Simulation summary

With PET-MAD-S 1.6+D3(BJ) (machine-learned potential), we obtain for tetradymite-type Sb2SeTe2 (R-3m) a cell volume per atom of 31.1 Å³/atom. As measured, Sb2SeTe2 (R-3m) has a volume of 30.32 Å³/atom (302 K, diffraction). With DFT (PBEsol), we obtain for TiSiC2 (P63mc) (-3% biaxial strain in the (0001) plane) a cell volume per atom of 11.2 Å³/atom. Calculations on Pd4GeSi (C2/m) with PET-OMat-S (machine-learned potential) (remark: doubtful) yield a cell volume per atom of 16.3 Å³/atom. Calculations on TiO2 (Pnma) with GFN1-xTB (tight binding) (remark: doubtful: it relaxed to a cell whose proportions differ from the given one's by over 8%) yield a cell volume per atom of 14.8 Å³/atom. Measurements on TiO2 (P42/mnm) find a volume of 10.39 Å³/atom (diffraction).